Calculated properties

| crystal | symmetry | system | theory | result | measured |
|---|---|---|---|---|---|
| GeSiN2O | P21 | +2% biaxial strain in the (100) plane | PBE0@PBE | computed minimum direct band gap 5.618 eV | - |
| hcp Mg | P6_3/mmc | at 2 GPa | MACE-MPA-0 (machine-learned potential) | mean atomic volume 21.7 Å3/atom | Mg (P63/mmc) at ambient pressure: volume = 23.24 Å³/atom (diffraction) |
| Ni3Al | P-3m1 | - | DFT (r2SCAN) | largest atomic spin magnetic moment 0.791 Bohr magnetons | Ni3Al (cubic Cu3Au type (L1_2), Pm-3m): ordered moment = 0.075 μB (for Ni, magnetisation) |
| Ti5Ni15B | P4/mmm | - | DFT-PBE | total magnetic moment per atom 0.03 μB per atom | - |